* kesterite Cu2ZnSnS4: strained cells' levels (r²SCAN, without spin-orbit coupling) valence-band deformation potential 2.0 eV
* orthorhombic Cu3PTe2S2 (Pmn2_1): r²SCAN total magnetic moment per atom 0.00 Bohr magnetons per atom
* Hf2AlC MAX phase (P6_3/mmc): GGA-PBEsol E_f -0.73 eV per atom
* tetragonal Li2CaSiO4 (I-42m): r²SCAN+rVV10 E_f -2.96 eV per atom
* tetragonal Ba3Sn4Bi (I4/mcm): r²SCAN+rVV10, with independent particles film k at 193 nm 1.81, real part of the film's complex refractive index at 193 nm 0.89, thickness giving an optical density (OD) of 3 at a wavelength of 193 nm 63 nm
* cubic CuSc2Se4 (Fd-3m), (1 0 0)-oriented surface: r²SCAN+rVV10 surface energy 0.68 J/m2
* rhombohedral NaScO2 (R-3m): r²SCAN density ρ 2.94 g cm⁻³, energy relative to the most stable decomposition products 286 meV per atom, cohesion energy 5.52 eV per atom
* orthorhombic Cu2VO5 (Pnnm): r²SCAN+U largest atomic magnetic moment 0.67 μ_B
* nordenskiöldine (CaSn(BO3)2): r²SCAN κ_lat along the a axis at 300 K from the phonon Boltzmann equation in r2SCAN 12.94 W/(m·K), component of the lattice thermal conductivity tensor along b at 300 K (DFT-r2SCAN, BTE) 12.94 W/(m·K), lattice thermal conductivity along [001] at 300 K obtained by solving the BTE with r2SCAN force constants 7.68 W/(m·K), phonon mean free path at 50% cumulative lattice thermal conductivity at 300 K (BTE, r2SCAN) 54.1 nm, isotopically pure average lattice thermal conductivity at 300 K (r2SCAN, BTE) 11.49 W/(m·K), four-phonon scattering fraction for heat-carrying modes at 300 K from the Boltzmann transport equation with r2SCAN 4.0 %
* alpha-PbO2-type MgF2, (0 1 0)-oriented surface: r²SCAN surface energy 0.89 J/m2
* hexagonal Ti5Si3N (P6_3/mcm): r²SCAN average interband ε_2 from 800 to 2500 nm 30.9, mean absorption cross section per unit volume of a small sphere in water at wavelengths from 700 to 1350 nm 4.9 μm² per μm³, mean absorption cross section per unit volume of a small sphere in water at wavelengths from 400 to 700 nm 13.2 μm² per μm³
* orthorhombic HfV2O6 (Pbcn): r²SCAN+U largest atomic magnetic moment 0.78 μ_B, saturation magnetization 0.25 T, energy change from FM to the most stable non-FM ordering 1 meV per magnetic atom
* monoclinic Fe5Pd7 (C2/m): r²SCAN average volume per atom 14.0 A^3/atom
* Er2Si2O7 (C2/m): r²SCAN, from the elastic constants polycrystalline longitudinal sound velocity 6.44 km/s, polycrystalline shear wave velocity v_s 3.36 km/s, Debye temperature (T_D) derived from the elastic tensor 469 K
* Sr2GaSbO6 (I4/m): r²SCANh calculated E_g 3.22 eV; vs measured: band gap 3.83 eV (B-site ordered tetragonal double perovskite, powder, 300 K, diffuse reflectance)
* orthorhombic Y4BS3 (Cmmm): GGA-PBEsol total magnetic moment per atom 0.00 Bohr magnetons per atom
* GdTaO4 (P2/c): r²SCAN modulus of rigidity (G) 74 GPa, E-modulus 193 GPa
* orthorhombic CdSeO4 (Pmn2_1): r²SCAN+rVV10 total magnetic moment per atom 0.00 Bohr magnetons per atom
* monoclinic YBC (C2/m), (1 1 1)-oriented surface: r²SCAN surface energy 1.38 J/m2
* Dy2Ti2O5S2 (I4/mmm): r²SCAN+rVV10 (remark: 4f moments left out) total magnetic moment per atom 0.00 Bohr magnetons per atom
* triclinic Ni5(SO3)4Br2 (P-1), gap: HSE06, wavelength: 193, period: 100, width: 30, height: 150: Meep, on r²SCAN+U with the gap of HSE06 WGP ER (λ = 193 nm) 6.9 dB, wire-grid polarizer transmittance at 193 nm 65 %
* monoclinic Li2ZnGeO4 (Pc): r²SCAN E_f -2.04 eV per atom
* rhombohedral ordered Mg0.5Hg0.5O (R-3m), (01-12)-oriented surface: r²SCAN ionization potential 6.08 eV
* CaAl2Ge2O8 (P-1): r²SCAN+rVV10 average volume per atom 13.6 A^3/atom